DFT results

CrFePt2 (Pmm2) by r²SCAN (remark: not the ground state) → crystallographic density D_x 14.18 g cm⁻³, average nearest-neighbour interatomic distance 2.678 Å, lattice parameter along the a axis 2.801 Å, cell parameter along the b axis 4.521 Å, lattice constant c 4.606 Å, mean nearest-neighbour (NN) distance of platinum for a coordination number of 12 2.756 Å
AgAuCu2Co2Sn2 (Pmmm), 2 + 2 superlattice by HSE06 (remark: doubtful: the cell isn't fully relaxed) → formation energy from the elements 0.0 eV atom⁻¹
Cu2ScAlO4 (R-3m), 1 + 1 superlattice by r²SCAN → crystallographic density D_x 4.805 g cm⁻³, average nearest-neighbour interatomic distance 1.888 Å, lattice parameter along the a axis 3.031 Å, lattice constant c 34.27 Å, mean nearest-neighbour (NN) distance of aluminum for a coordination number of 6 1.974 Å, mean nearest-neighbour (NN) distance of scandium for a coordination number of 6 2.069 Å
BaAu2Al2 (P4/nmm) by PBEsol (remark: doubtful) → optical constant n at 589 nm 1.899
Sb2SSe2, two-dimensional crystal, two layers, turned 180°, Se over Se by HSE06+D3 → ionization energy 5.6 eV
YGa2 (C2/m) by r²SCAN → V/N 21 Å³/atom [lab value: YGa2 (P6/mmm): volume 21.05 Å³/atom (diffraction)]
ZrTiTaVN2 (Pma2), 2 + 2 superlattice by r²SCAN → mean nearest-neighbour (NN) distance of zirconium for a coordination number of 5 2.281 Å
SrY2Se2S2 (P2/m), 3 + 3 superlattice by HSE06 → crystallographic density D_x 4.022 g cm⁻³, average nearest-neighbour interatomic distance 2.803 Å, lattice parameter along the a axis 6.901 Å, cell parameter along the b axis 12.34 Å, lattice constant c 7.398 Å, angle β between the conventional lattice vectors a and c 106.6 degrees
SrCaF4 (P4/mmm), 1 + 1 superlattice by rev-vdW-DF2 → theoretical E_gap 6.7 eV
Th2SnPbS6 (P-1), 2 + 2 superlattice by MACE-MPA-0+D3(BJ) (machine-learned potential) → bulk modulus 61 GPa
LuScSe4 (P4/nmm), 2 + 2 superlattice by r²SCAN → formation energy from the elements -1.5 eV atom⁻¹
Rh2Cu3Ni3 (Pmmm), 1 + 1 superlattice by r²SCAN (remark: doubtful) → net spin moment 0.4 μB/atom
MgZnS2 (P3m1), 1 + 1 superlattice by BLYP+U → hole effective mass m_h* harmonically averaged over directions 0.515 m₀, modulus of rigidity (Hill average) 25.41 GPa, isotropic Young's modulus in the Voigt–Reuss–Hill (VRH) scheme 66.09 GPa, Poisson's ratio (Voigt–Reuss–Hill average) 0.300, longitudinal wave velocity of the polycrystalline aggregate 5.618 km s⁻¹, speed of sound (shear waves, polycrystal) 3.001 km s⁻¹
Sc2VPO8 (I-4m2), 1 + 1 superlattice by CHGNet 0.3.0 (machine-learned potential) → V/N 11 Å³/atom
PtPdNiAl (Pmmm) by OFR2 (remark: doubtful: it includes the strain energy of another functional's geometry) → formation energy from the elements -0.6 eV atom⁻¹
Al2S2Te (I41md) by PBEsol (remark: doubtful: two programs disagree under PBEsol) → V/N 25 Å³/atom
TaNb2In (P2/m), 1 + 1 superlattice by HSE06 → V/N 19 Å³/atom
scheelite-type calcium molybdate (I41/a) by MS-PBEl → theoretical E_gap 3.7 eV [lab value: band gap 4.5 eV (tetragonal scheelite, single crystal, optical absorption)]
ordered Mg0.75Zn0.25S0.5Te0.5 (Pmm2) by PET-MAD-S 1.6 (machine-learned potential) → V/N 27 Å³/atom
Ni3GeTe2, two-dimensional crystal, two layers, parallel, Te over Ge by MS-B86bl → electronic density of states near the Fermi level (within about 0.2 eV) 0.515 states/eV per atom
RhAuCd4 (P4/mmm) by HSE06 → electronic density of states near the Fermi level (within about 0.4 eV) 0.279 states/eV per atom
MoCoRhAl3 (P4/mmm), 1 + 1 superlattice by PBEsol → V/N 13 Å³/atom
Sc3GeS2 (Immm) by HSE12+SOC → theoretical E_gap 0.0 eV
ordered Ru2Si0.5Ge0.5 (Pmc21), 1 + 1 superlattice by r²SCAN → V/N 13 Å³/atom
Mo6RhGa (Pm-3) by r²SCAN → crystallographic density D_x 10.22 g cm⁻³, average nearest-neighbour interatomic distance 2.529 Å, lattice parameter along the a axis 4.955 Å, mean nearest-neighbour (NN) distance of molybdenum for a coordination number of 14 2.879 Å
YPtSiGe (Amm2), 1 + 1 superlattice by PET-OMAD-S (machine-learned potential) → modulus of rigidity (Hill average) 36.23 GPa, isotropic Young's modulus in the Voigt–Reuss–Hill (VRH) scheme 98.70 GPa, max. Γ phonon freq. (computed cell) 388.8 cm-1, Poisson's ratio (Voigt–Reuss–Hill average) 0.362, longitudinal wave velocity of the polycrystalline aggregate 4.399 km s⁻¹, speed of sound (shear waves, polycrystal) 2.045 km s⁻¹
ordered Ba0.5Ca0.5Mg2Sb2 (Cmmm), 1 + 1 superlattice by r²SCAN+D3(BJ) (remark: doubtful) → hole effective mass m_h* harmonically averaged over directions 0.333 m₀
MgPbP2 (I-42d) by PBEsol → formation energy from the elements -0.1 eV atom⁻¹
ordered TiTa0.5Nb0.5 (Pmm2), 1 + 1 superlattice by optB88-vdW → electronic density of states near the Fermi level (within about 0.4 eV) 1.476 states/eV per atom
Cu2Al3 (P-3m1) by PBEsol → electronic density of states near the Fermi level (within about 0.4 eV) 0.263 states/eV per atom
Zr2CuP2 (P63/mmc) by PET-MAD-S 1.6 (machine-learned potential) → formation energy from the elements -1.2 eV atom⁻¹
Ca6Mg2CN (P4/mmm), 1 + 1 superlattice by r²SCAN → V/N 26 Å³/atom